Calculated properties

Calculations on a neutral vacancy on the Mn sublattice (VMn) (site 2 of 2) in MgMn4O8 in No. 166 (supercell size: 26 atoms) with DFT-PBEsol yield a mean outward shift of the defect site's first shell of neighbours of 0.081 Å and a largest shift of a host atom of 0.113 Å.
Experiment gives Si2Zr (Cmcm) a work function of 3.95 eV. Calculations on C49 Si2Zr(001) (9.2-Å-thick slab) with DFT (LDA) yield a work function of 4.54 eV.
Calculations on AuInSeTe(11-20) in No. 160 (4.5-Å-thick slab) with DFT-PBE yield a surface energy of 0.06 J/m2.
Calculations on C3Si4Sn in No. 156 with rSCAN yield a density of states within about 0.4 eV of the Fermi level of 0.121 states/eV per atom.
With optB86b-vdW, we obtain for a (101)-oriented film of AlTh2 (~11 Å thick, outermost Th replaced by La) a density of states within about 0.2 eV of the Fermi level of 1.235 states/eV per atom.
Calculations on a two-dimensional crystal of Bi2GeTe4 in No. 160 (1-layer) with rVV10 yield a mean distance to the nearest neighbour of 3.063 Å, a height between the outermost atoms of 11.51 Å and a lattice constant a of 4.373 Å.
With PET-OMat-S (machine-learned potential), we obtain for CoIr in P4/mmm (remark: doubtful: the cell and its end members may not have kept one structure) an energy of mixing from Ir and Co in the Fm-3m structure of 24.80 meV/atom.
Experiment gives bulk AgInS2 (Pna21) a band gap of 1.98 eV (300 K, polarized electroreflectance). Calculations on orthorhombic AgInS2(010) (12.3-Å-thick slab) with HSE06@PBE yield a calculated band gap of 2.07 eV.
With PBE+D3(BJ), we obtain for Al3Cu(10-10) in No. 164 (4.8-Å-thick slab) (remark: doubtful: it includes the strain energy of another functional's geometry) a surface energy of 1.09 J/m2.
Calculations on a sheet of BiI3 with DFT-PBEsol yield a lattice constant a of 7.576 Å, a mean distance to the nearest neighbour of 3.072 Å, a height between the outermost atoms of 3.604 Å and a mean distance from Bi to its 6 nearest neighbours of 3.072 Å.
Calculations on B1 SbY(001) (9.2-Å-thick slab) with r2SCAN+rVV10 (remark: doubtful) yield a work function of 3.84 eV.
Calculations on a two-dimensional crystal of O2PbSn in No. 99 (3 ML) with rev-vdW-DF2 (remark: doubtful) yield an ionization energy of 5.60 eV.
Calculations on a neutral Al vacancy (site 2 of 2) in dhcp Al in P63/mmc (36-atom cell) with LAK yield a density of states within about 0.4 eV of the Fermi level of 0.370 states/eV per atom.
Calculations on MgZnSi2O6 in I222 with SevenNet-0 (machine-learned potential) yield a shear modulus (Hill average) of 31.70 GPa, a Young's modulus (Hill average) of 87.19 GPa, a highest zone-centre vibration of the computed cell of 1074 cm⁻¹, an energy of mixing from ZnSiO3 and MgSiO3 in the Ibam structure of -1.572 meV/atom, a Poisson's ratio (Hill average) of 0.375 and a longitudinal speed of sound in a polycrystal of 7.551 km/s.
With DFT-PBE, we obtain for GaIn3Te4 in No. 121 a volume of 33.0 Å³/atom.
With DFT-PBE, we obtain for LiNaO in No. 194 a calculated widest gap near the Fermi level of 2.836 eV and a calculated gap between filled and empty levels of 2.836 eV.
Calculations on the (100) surface of Ag2InGaSe4 in I-4 (9.0 Å film) with DFT-r2SCAN yield a mean distance to the nearest neighbour of 2.447 Å, a distance between the film's outermost nuclei of 9.497 Å and a shortest distance between two atoms of 2.277 Å.
With vdW-DF2, we obtain for w-BN(10-10) (4.4-Å-thick slab) an ionization energy of 5.97 eV.
With DFT-r2SCAN, we obtain for Mo(110) (15.7-Å-thick slab) a density of states within about 0.2 eV of the Fermi level of 0.714 states/eV per atom.
With PBE+D3, we obtain for Ag2As3Li2SbSn2 in No. 42 a formation energy of -0.16 eV/atom.
With DFT-HSE06, we obtain for a two-dimensional crystal of InS2Se2Ta in No. 6 (3 ML) a calculated band gap of 0.48 eV.
Calculations on a two-dimensional crystal of Br5ClCrTi with DFT-PBEsol yield a formation energy of -1.22 eV/atom.
With DFT-r2SCAN, we obtain for GeS6Si2 in No. 5 (remark: doubtful: it includes the strain energy of another functional's geometry) a formation energy of -0.53 eV/atom.
With DFT-HSE06, we obtain for Pb3Se2Te(010) in No. 11 (4.4-Å-thick slab) an electron affinity of 3.22 eV.
Calculations on N3PY4 in No. 221 with DFT-PBE yield a calculated band gap of 0.00 eV.
Calculations on BiNaSeTe in No. 160 with DFT-PBE yield a lattice constant a of 4.366 Å and a lattice constant c of 22.21 Å.
Calculations on Ge4NbTi(010) in No. 38 (5.6-Å-thick slab) with DFT-PBE yield a work function of 4.44 eV.
Calculations on the (001) surface of rock-salt HfN in Fm-3m (6.7 Å film) with PW91 yield a density of states within about 0.2 eV of the Fermi level of 0.329 states/eV per atom.
Calculations on a neutral vacancy on the Y sublattice (VY) in As2CuY in No. 129 (32 atoms per supercell, pure elements as reference) with MACE-MPA-0 (machine-learned potential) yield a formation energy of 4.13 eV.
With DFT-r2SCAN, we obtain for Cd3Se3TeZn in No. 38 a mean distance from Se to its 4 nearest neighbours of 2.630 Å.
Calculations on NbMoS3 in P21/m with PET-OMat-S (machine-learned potential) yield a formation energy of -0.90 eV/atom.
With DFT (LDA), we obtain for F4HgZn(100) in No. 65 (10.5-Å-thick slab) an ionization energy of 7.94 eV.